Calculated properties

When BiSe (Fm-3m) is measured, the volume is 26.87 Å³/atom (diffraction). When nevskite (bismuth monoselenide) is calculated with PET-MAD-S 1.6+D3(BJ) (machine-learned potential), the volume per atom is 30.1 Å³/atom.
In the lab, Lu (P63/mmc) at ambient pressure shows a volume of 29.50 Å³/atom (diffraction). When Lu [P63/mmc] (at 4 GPa) is calculated with vdW-DF2, the volume per atom is 27.8 Å³/atom.
When LaAgV2O6 [P4/mmm] (at 8 GPa) is calculated with MACE-MPA-0 (machine-learned potential), the volume per atom is 11.4 Å³/atom.
We ran GGA-PBE on Ce4AuPdCu2 [Pmmm] (at 3 GPa) and found that its volume per atom is 20.6 Å³/atom.